Computed values

Crystal; Space group; System; Functional; Remark; Result; experiment
Al3Ga5P4As4; P-1; -; PBEsol; -; "DOS within ~0.4 eV of E_F 0.352 states/eV per atom; ω_max(Γ) of the simulation cell 321.4 cm⁻¹"; -
CoFe; P-6m2; -; r2SCAN; -; "DOS within ~0.4 eV of E_F 0.979 states/eV per atom; spin polarization ratio near the Fermi energy -73.55 %; max. atomic spin moment m_s 2.757 Bohr magnetons"; CoFe (Pm-3m): ordered moment = 2.9 μB (for Fe)
MgRh2Si; Cmcm; neutral V(Mg) center, 24 atoms/cell; TM; -; DOS within ~0.4 eV of E_F 0.569 states/eV per atom; -
CuGeAsSe; R3m; neutral Cu-on-As antisite, 28-atom cell; HSE06; -; DOS within ~0.4 eV of E_F 0.185 states/eV per atom; -
NbV2Ru6Zn3; Immm; -; HSE03; -; "DOS within ~0.4 eV of E_F 0.685 states/eV per atom; ΔE_mix vs. Fm-3m NbRu2Zn and Fm-3m VRu2Zn 4.744 meV/atom"; -
Sc12ZrIn3; P4/mmm; Sn(In) center (site 2 of 2), substitution level 1/6; LDA; -; DOS within ~0.4 eV of E_F 1.434 states/eV per atom; -
PtPd8Zn2; C2/m; -; r2SCAN; -; DOS within ~0.4 eV of E_F 0.932 states/eV per atom; -
Ta4NbVN6; P-6; neutral vanadium-on-Ta antisite (site 1 of 3), 36 atoms/cell; r2SCAN; -; DOS within ~0.4 eV of E_F 0.176 states/eV per atom; -
Sr8Sb5Te; I-4; neutral Sr vacancy (site 1 of 2), 28-atom cell; r2SCAN; -; DOS within ~0.4 eV of E_F 0.650 states/eV per atom; -
Mn2BiTe; P-6m2; -; PBEsol; -; "DOS within ~0.4 eV of E_F 0.791 states/eV per atom; spin polarization ratio near the Fermi energy -44.55 %; max. atomic spin moment m_s 3.478 Bohr magnetons"; -
Y4C2Te; P21/m; Se substituting for Te, 1 in 4; r2SCAN+SOC; -; DOS within ~0.4 eV of E_F 0.475 states/eV per atom; -
Ti5C4O; R-3m; -; PBEsol; -; DOS within ~0.4 eV of E_F 0.367 states/eV per atom; -
Au8Ag3Ga2; Cmmm; -; SG4; -; DOS within ~0.4 eV of E_F 0.307 states/eV per atom; -
Hf4CN2; I-4m2; B(N) center (site 1 of 2), substitution level 1/10; r2SCAN; -; DOS within ~0.4 eV of E_F 0.450 states/eV per atom; -
gamma′-Ni3Al; Pm-3m; -; r2SCAN+rVV10; -; "DOS within ~0.4 eV of E_F 0.605 states/eV per atom; spin polarization ratio near the Fermi energy -50.94 %; max. atomic spin moment m_s 0.349 Bohr magnetons"; ordered moment = 0.075 μB (cubic Cu3Au type (L1_2), for Ni, magnetisation)
Sr3Rh2Zn; R-3c; -; PBEsol; doubtful: the average over energy may be far from the value at the Fermi level itself, and can even change the other way; DOS within ~0.4 eV of E_F 0.453 states/eV per atom; -
Ni2GaS3; Cc; neutral S(Ni) center (site 1 of 2), 36 atoms/cell; HSE12s; -; DOS within ~0.4 eV of E_F 0.226 states/eV per atom; -
YCu2Sb2S2O4; I4/mmm; -; MS0; -; DOS within ~0.4 eV of E_F 0.284 states/eV per atom; -
Ba3Ti2MoO9; P-3m1; neutral V(Ba) center (site 1 of 2), 30 atoms/cell; HSE06; -; DOS within ~0.4 eV of E_F 0.219 states/eV per atom; -
TiNiAl2; P3m1; Zn(Ni) center, substitution level 1/9; HSE06; -; DOS within ~0.4 eV of E_F 0.494 states/eV per atom; -
ordered CoSi1.5Ge0.5; Pn-3m; -; PBEsol; -; "DOS within ~0.4 eV of E_F 0.351 states/eV per atom; ω_max(Γ) of the simulation cell 360.4 cm⁻¹; ΔE_mix vs. Fm-3m CoSi2 and Fm-3m CoGe2 33.67 meV/atom"; -
Nb2CoPt; P4/mmm; neutral Co(Pt) center, 32 atoms/cell; TM; -; DOS within ~0.4 eV of E_F 0.850 states/eV per atom; -
SbP; P-1; neutral O interstitial, 36-atom cell; HSE06+D3(BJ); -; DOS within ~0.4 eV of E_F 0.094 states/eV per atom; -
ordered IrGa0.2Al0.8; P4/mmm; neutral Ga(Ir) center (site 1 of 3), 40 atoms/cell; PBEsol; -; DOS within ~0.4 eV of E_F 0.382 states/eV per atom; -
Cu4In3Sn; Pmm2; neutral In(Sn) center, 32 atoms/cell; r2SCAN; -; DOS within ~0.4 eV of E_F 0.300 states/eV per atom; -
ordered W0.25Mo0.75C; Pmn2_1; -; HSE06; -; DOS within ~0.4 eV of E_F 0.150 states/eV per atom; -
V3C2; Cmcm; Fe(V) center (4-fold site), substitution level 1/18; HISS; -; DOS within ~0.4 eV of E_F 0.355 states/eV per atom; -
Pt; Fm-3m; Nb(Pt) center, 12.5% Nb-doped; LDA; -; DOS within ~0.4 eV of E_F 0.942 states/eV per atom; -
Y2FeZnC; P4/mmm; neutral V(C) center, 30 atoms/cell; r2SCAN+rVV10; doubtful; "DOS within ~0.4 eV of E_F 0.546 states/eV per atom; spin polarization ratio near the Fermi energy -9.47 %; net magnetic moment of the simulation cell (spin only) 2.48 Bohr magnetons; max. atomic spin moment m_s 2.082 Bohr magnetons"; -
ThSi2-type YSi2; I41/amd; Ag substituting for Si, 12.5% Ag; PBEsol; -; DOS within ~0.4 eV of E_F 0.336 states/eV per atom; -
Ca5NbN4F2; Amm2; Sb(Nb) center, substitution level 1/4; r2SCAN; doubtful: the cells may differ in a second way, such as a distortion that only some of them made, so their differences needn't come from the stated change; DOS within ~0.4 eV of E_F 0.154 states/eV per atom; -
SrPtCuGa2; P4/nmm; -; WC; -; DOS within ~0.4 eV of E_F 0.464 states/eV per atom; -